First-principles data

CsCoO2 in P4/nmm | LDA+U (remark: not the ground state; doubtful: it relaxed to a cell whose proportions differ from the given one's by over 8%) | volume: 16.1 Å³ per atom
CoAsO4 in C2/m, under an applied pressure of 2 GPa | evGW0@PBEsol | computed band gap: 2.87 eV
NaLuRuH6 in F-43m, applied [110]–[001] shear of +6.75% | SevenNet-l3i5+D3(BJ) (machine-learned potential) | energy relative to the unstrained cell: 3.450 meV/atom | shear stress: 1.872 GPa
In2SnS in I-42d, lattice fixed to that of In2SnSe | mBJ | computed band gap: 0.00 eV
AgPbSeF in P4/nmm, -1% equibiaxial strain in (001) | r²SCAN | computed smallest direct gap: 1.945 eV
Sr2ScO3H in I4mm | MACE-MPA-0 (machine-learned potential) (remark: without LO-TO splitting) | top optical phonon: 990 cm⁻¹
Ca3ZnO4 in Cmmm | MACE-MPA-0 (machine-learned potential) | volume: 13.1 Å³ per atom
La3Au3Bi2SbH3 in R3 | PBEsol+D3 | volume: 20.6 Å³ per atom
NiAs2 in C2/c | GGA-PBEsol (remark: without LO-TO splitting) | top optical phonon: 323 cm⁻¹
SrMgZnAl in F-43m, under an applied pressure of 1.5 GPa | GGA-PBEsol | lowest optical phonon at the zone centre (negative if imaginary): 113.7 cm⁻¹
TaMo5 in Cmmm | TPSS | volume: 16.0 Å³ per atom
NbNi2 in Immm | r²SCAN | lattice constant a: 2.804 Å | lattice constant b: 3.489 Å | lattice constant c: 7.878 Å | density: 9.063 g/cm³ | mean distance to the nearest neighbour: 2.571 Å | shortest distance from Ni to its first shell of neighbours: 2.561 Å
MgZnO2 in P4/mmm, under an applied pressure of 15 GPa | DD-r2SCANH | computed band gap: 5.09 eV [lab value: MgZnO2 (alloy, P63mc): band gap = 4.5 eV (film)]
In2SnTe3S2 in P1 | GGA-PBEsol | bulk modulus: 17 GPa
Sn2Si in P3m1 | HSE (remark: doubtful: it includes the strain energy of another functional's geometry) | energy of formation: 0.14 eV per atom
LaAuSn in P63/mmc | WC | volume: 25.9 Å³ per atom
Sc2ZrPdPt2 in C2/c | GGA-PBEsol | density of states within about 0.4 eV of the Fermi level: 0.526 states/eV per atom | shear modulus (Hill average): 44.76 GPa | Young's modulus (Hill average): 121.7 GPa | highest zone-centre vibration of the computed cell: 237.7 cm⁻¹ | Poisson's ratio (Hill average): 0.359 | longitudinal speed of sound in a polycrystal: 4.458 km/s
Fe6ZnGe in P4/mmm | r²SCAN | volume: 12.0 Å³ per atom
NbCr7 in I4/mmm | GGA-PBEsol | density of states within about 0.2 eV of the Fermi level: 0.653 states/eV per atom | shear modulus (Hill average): 108.5 GPa | Young's modulus (Hill average): 285.7 GPa | elastic constant C11: 395.9 GPa | elastic constant C12: 233.7 GPa | elastic constant C13: 152.2 GPa
Ag2HfCl6 in P-31m | vdW-DF2 | shear modulus (Hill average): 4.97 GPa | Young's modulus (Hill average): 13.65 GPa | elastic constant C11: 35.87 GPa | elastic constant C12: 21.54 GPa | elastic constant C13: 7.46 GPa | elastic constant C33: 24.45 GPa
InGaZnO4 in R3m, -1% equibiaxial strain in (11-20) | r²SCAN | computed smallest direct gap: 1.746 eV [lab value: unstrained InGaZnO4 (R-3m): band gap = 3.5 eV (single crystal)]
PdPbF6 in R-3, +2% equibiaxial strain in (0001) | optB88-vdW | volume: 15.7 Å³ per atom
Al2CO in R-3m, +0.75% equibiaxial strain in (10-10) | PET-OMat-S (machine-learned potential) | energy relative to the unstrained cell: 1.398 meV/atom | mean in-plane stress, positive in tension: 2.895 GPa
CdHg2S3 in P1 | rVV10 | density: 7.048 g/cm³ | mean distance to the nearest neighbour: 2.461 Å | lattice constant a: 4.168 Å | lattice constant b: 7.135 Å | lattice constant c: 10.36 Å | mean distance from Hg to its 2 nearest neighbours: 2.456 Å
HfTiSi2S8 in I-4m2, -1.5% strain applied along the [100] axis | r²SCAN | static permittivity: 17.6
In2Al3As5 in I-4m2 | DD-PBE0+SOC | computed band gap: 1.25 eV
InGa2BAs4 in Pm | WC (remark: doubtful: it includes the strain energy of another functional's geometry) | energy of formation: -0.06 eV per atom
NbRh2 in P63/mmc | HSE | volume: 14.9 Å³ per atom
HfPt2Se5Te in P3m1, -0.8% equibiaxial strain in (0001) | vdW-DF3-opt2 | density of states within about 0.2 eV of the Fermi level: 0.214 states/eV per atom | energy relative to the unstrained cell: 1.375 meV/atom | mean in-plane stress, positive in tension: -1.138 GPa
Ba2Ta2O7 in Imma, applied [001]–[010] shear of +1.2% | GGA-PBEsol | energy relative to the unstrained cell: 0.643 meV/atom | shear stress: 1.174 GPa
NaLaZrO4 in P4/nmm | r²SCAN | lowest optical phonon at the zone centre (negative if imaginary): -78.15 cm⁻¹
Au3PSe4 in I-42m | optPBE-vdW | computed band gap: 0.00 eV